Computed values

- LaZrBiO6 in P312, trigonal: DFT (PBEsol) theoretical lowest direct band-gap energy E$_{dir}$ 1.978 eV
- ordered Mg$_{0.8}$Zn$_{0.2}$S in R3m, rhombohedral: HSE06 hybrid DFT theoretical lowest direct band-gap energy E$_{dir}$ 3.876 eV
- rock-salt CdS in Fm-3m: QSGW theoretical lowest direct band-gap energy E$_{dir}$ 3.011 eV; vs experiment: CdS (P63mc): band gap 2.42 eV (bulk)
- thortveitite (Sc2Si2O7) in C2/m, +1.2% biaxial strain in the (001) plane: HSE06 hybrid DFT theoretical lowest direct band-gap energy E$_{dir}$ 6.571 eV
- AgGaSe$_{2}$O$_{8}$ in C2/m, monoclinic, (001)-plane biaxial strain: -3%, cell clamped out of plane: WC theoretical lowest direct band-gap energy E$_{dir}$ 1.475 eV
- Ti$_{2}$Sn$_{2}$Te$_{3}$SSe$_{4}$ in P1, triclinic, strained +1.2% in shear between [010] and [001]: HSE06 hybrid DFT theoretical lowest direct band-gap energy E$_{dir}$ 1.092 eV, energy difference ΔE with respect to the unstrained lattice 0.140 meV per atom, shear stress τ 0.112 GPa
- γ-potassium nitrate, (10$\bar{1}$0)-plane biaxial strain: +1%, cell clamped out of plane: DFT (PBEsol) theoretical lowest direct band-gap energy E$_{dir}$ 2.968 eV
- Li3Sb in Fm-3m: HSE06 hybrid DFT theoretical lowest direct band-gap energy E$_{dir}$ 3.136 eV; vs experiment: Li3Sb (Fm-3m): smallest direct gap 3.1 eV (film, optical)
- CdMg$_{2}$S$_{2}$Se in R3m, rhombohedral: GW (G0W0 from r²SCAN) theoretical lowest direct band-gap energy E$_{dir}$ 3.001 eV
- Ca2Nb2O7 in Cmc21, on the lattice of Sr2Nb2O7: HSE06 hybrid DFT theoretical lowest direct band-gap energy E$_{dir}$ 4.690 eV
- BaSr$_{2}$HfSn$_{2}$O$_{9}$ in P3m1, trigonal: evGW0@r²SCAN theoretical lowest direct band-gap energy E$_{dir}$ 5.481 eV
- Cu$_{2}$ZnSnS$_{3}$Se in P1, triclinic, uniaxial strain ∥ [010]: -1%: r2SCAN meta-GGA theoretical lowest direct band-gap energy E$_{dir}$ 0.383 eV
- lanthanum niobate in I4$_{1}$/amd, tetragonal: PBEsol0 theoretical lowest direct band-gap energy E$_{dir}$ 6.545 eV; vs experiment: LaNbO4 (C2/c): optical gap 4.35 eV (from a fit that allows for excitons, at an unstated temperature, by diffuse reflectance, on a powder)
- KTlCu4Nb2S8 in Pm, -2% biaxial strain in the (100) plane: optB88-vdW theoretical lowest direct band-gap energy E$_{dir}$ 1.603 eV
- Ba4CaSe5 in R-3m: TM theoretical lowest direct band-gap energy E$_{dir}$ 2.189 eV
- YSc2InN4 in I-4m2, -1.6% biaxial strain in the (001) plane: HSE06 hybrid DFT theoretical lowest direct band-gap energy E$_{dir}$ 1.829 eV
- LuMoO$_{4}$Br in P$\bar{1}$, triclinic, uniaxial strain ∥ [001]: -0.8%: DD-RSH-CAM+SOC theoretical lowest direct band-gap energy E$_{dir}$ 4.455 eV
- YScIn2N4 in P4/mmm, +1.2% biaxial strain in the (001) plane: HSE06 hybrid DFT theoretical lowest direct band-gap energy E$_{dir}$ 1.091 eV, energy difference ΔE with respect to the unstrained lattice 3.846 meV per atom, average of the two in-plane principal stresses (tension taken as positive) 3.877 GPa
- RuSbTe in P2$_{1}$/c, monoclinic, at the lattice parameters of RuAsTe: HSE06 hybrid DFT theoretical lowest direct band-gap energy E$_{dir}$ 1.693 eV; vs experiment: unstrained RuSbTe (P21/c): band gap 0.5 eV
- Pb3Ta2O8 in R-3m: DD-RSH-CAM+SOC theoretical lowest direct band-gap energy E$_{dir}$ 4.822 eV
- Mg$_{2}$Zn$_{3}$CdS$_{2}$Se$_{4}$ in P1, triclinic, biaxially strained by -3% in the (100) plane: HSE06 hybrid DFT theoretical lowest direct band-gap energy E$_{dir}$ 2.809 eV, energy difference ΔE with respect to the unstrained lattice 15.16 meV per atom, average of the two in-plane principal stresses (tension taken as positive) -3.479 GPa
- chalcopyrite zinc germanium arsenide in I$\bar{4}$2d, tetragonal: HSE06 hybrid DFT theoretical lowest direct band-gap energy E$_{dir}$ 0.979 eV; vs experiment: band gap 1.15 eV
- CsTiO6Cl in P312, +1.2% biaxial strain in the (0001) plane: HSE06 hybrid DFT theoretical lowest direct band-gap energy E$_{dir}$ 2.900 eV
- BaBe$_{2}$PAs in I4mm, tetragonal: HSEsol theoretical lowest direct band-gap energy E$_{dir}$ 0.741 eV